Computed values

rhombohedral strontium orthoborate (Sr3(BO3)2) (R-3c) by r2SCAN, harmonic -> highest phonon frequency calculated with r2SCAN 1329 1/cm, minimum r2SCAN phonon frequency at cell-doubling zone-boundary points (negative if imaginary) 40 1/cm, first phonon band gap edge ratio from r2SCAN (upper/lower, 1 when there is no gap) 1.54, harmonic vibrational heat capacity per unit volume at 298 K calculated with r2SCAN 2.138 MJ/(m³·K)
SrSbO2Cl (Cmcm) by rev-vdW-DF2 -> V/N 18.8 Å^3/atom
monoclinic AlCaBaF7 (P2/c) by hybrid DFT (HSE06) -> theoretical Eg^dir 9.50 eV
rhombohedral Sn3Bi2Te6 (R-3m) by r2SCAN+U (remark: without spin-orbit coupling) -> theoretical band gap Eg 0.55 eV
SbSe2 (Cmc21), (102) surface by r2SCAN+rVV10 -> surface energy 0.34 J/m2
Sr6La2Al5Ta3O24 (R-3m) by hybrid DFT (HSE06) -> formation energy -3.23 eV/atom
tetragonal CoSrGe3 (I4mm) by phonons alone in r2SCAN, at 300 K -> electron λ_mfp (300 K, r2SCAN, any SOC correction applied) 7.7 nm, phonon-limited electrical resistivity at 300 K 27.17 μΩ·cm
Zn2AlO2N (Cmc21) by BSE on r2SCAN -> N K-edge XLD 1.37 Mb, BSE core-exciton binding energy of the first N K-edge peak -1.1 eV
Ba3TiS5 (I4/mcm) by DFT (r2SCAN) -> magnetic moment per atom 0.00 μB per atom
tetragonal In3AgSb2Te2 (P-4m2) by HSEsol -> formation energy -0.28 eV/atom
AgZnGaTe3 (Cm), temperature: 300, grain: 20 by Boltzmann equation in PET-MAD, on a structure that the potential relaxed and DFT didn't -> direction-averaged κL for 20 nm grains at 300 K from the phonon BTE with an MLIP 1.07 W/m·K
bixbyite lutetium oxide by DFT (r2SCAN) -> maximum phonon frequency ω_max at the Gamma point (no NAC) 615 1/cm, frequency of the most intense Raman mode in the 120–400 cm⁻¹ range 393 1/cm, scattering efficiency S of the strongest band at Raman shifts from 120 to 400 cm⁻¹ 94.9 10⁻⁹ per cm and steradian, area of the dominant Raman band in the 120–400 cm⁻¹ window normalised to the whole-spectrum area 64 %, differential Raman cross-section per unit volume summed over all non-LO lines between 120 and 400 cm⁻¹ 105.8 10⁻⁹ per cm and steradian; vs observed: highest zone-centre phonon = 612 cm⁻¹ (Raman)
hexagonal SnZr2N (P6_3/mmc), (10-12)-oriented surface by DFT (r2SCAN) -> surface energy 1.50 J/m2
cubic Cu2MgSi (Fm-3m) by Meep, on r2SCAN -> extinction ratio of the wire grid at 365 nm 29.3 dB, wire grid polarizer transmission (365 nm) 75 %
Mg4CdSe5 (Cmc21) by r2SCAN+rVV10 -> magnetic moment per atom 0.00 μB per atom
tetragonal SnZrSm (I4/mmm) by DFT (r2SCAN) -> Ep,mid/Ep,max of the three principal plasma energies 1, flat-surface solar absorptance 51 %, visible light transmission (VLT) at 200 nm film thickness 0.00 %, −ε′/ε″ (555 nm) 0.00, 555 nm reflectivity 48 %, reflectance difference between polarizations at 555 nm 9 points
triclinic CuGd3O6 (P-1), temperature: 300 by r2SCAN+U (remark: without scattering by spins) -> r2SCAN+U Boltzmann-transport lattice thermal conductivity κl along the highest-κ direction at 300 K 3.87 W/m·K, average κL at 300 K without isotope scattering (r2SCAN+U, phonon BTE) 3.47 W/m·K, BTE-calculated LTC along the a axis at 300 K using r2SCAN+U 3.83 W/m·K, b-axis κL at 300 K from the phonon BTE with r2SCAN+U 3.48 W/m·K, r²SCAN+U Boltzmann transport lattice thermal conductivity κ_lat along [001] at 300 K 3.18 W/m·K
tetragonal tin disulfide (SnS2) (I-42d) by HSE06, with r2SCAN's spin-orbit correction -> theoretical photodiode band gap 2.97 eV
orthorhombic Pd3Ge2 (Cmcm) by r2SCAN+rVV10 -> Ep,mid/Ep,max of the three principal plasma energies 0.65, flat-surface solar absorptance 37 %, visible light transmission (VLT) at 10 nm film thickness 26 %, −ε′/ε″ (633 nm) 0.20, 633 nm reflectivity 58 %, reflectance difference between polarizations at 633 nm 15 points
tetragonal BaLi2GeTe4 (I-42m) by hybrid DFT (HSE06) -> magnetic moment per atom 0.00 μB per atom
monoclinic HfZn2O4 (C2/m) by B3LYP -> V/N 13.2 Å^3/atom
cubic ordered LaTe0.75S0.25 (Pm-3m) by r2SCAN+rVV10 -> density 6.32 g/cm³, formation energy with respect to competing phases 93 meV/atom, cohesive energy per atom 5.34 eV/atom, DOS at the Fermi level 0.68 per eV per atom
tetragonal NiCs2Cl5 (P4/mmm) by DFT (r2SCAN) -> thermal-conductivity-weighted median phonon mean free path at 300 K from r2SCAN BTE calculations 5.9 nm, four-phonon scattering fraction for heat-carrying modes at 300 K from the Boltzmann transport equation with r2SCAN 12.6 %
calcite-type manganese carbonate by DFT (r2SCAN) -> density 3.73 g/cm³, formation energy with respect to competing phases -86 meV/atom, cohesive energy per atom 5.60 eV/atom; vs observed: density = 3.7 g/cm³ (rhombohedral, single crystal)